Crystal & Space group & System & lab value & Theory & Remark & Result \\
\hline
MnP-type nickel monosilicide & - & - & volume 12.10 Å³/atom (diffraction) & PBE & - & volume 12.2 Å³ per atom \\
Cd₃SSeTe & P3m1 & -1.5% biaxial strain in the (0001) plane & - & PBEsol & - & energy relative to the unstrained cell 3.741 meV/atom; mean in-plane stress, positive in tension -1.261 GPa \\
HfSiO₄ (hafnium silicate) & P2 & +3% shear strain between [001] and [010] & - & RPBE & doubtful & mean electron mass 1.91 electron masses \\
Ca2SbPO6 & Fm-3m & - & - & optB86b-vdW & doubtful: it includes the strain energy of another functional's geometry & energy of formation -2.27 eV per atom \\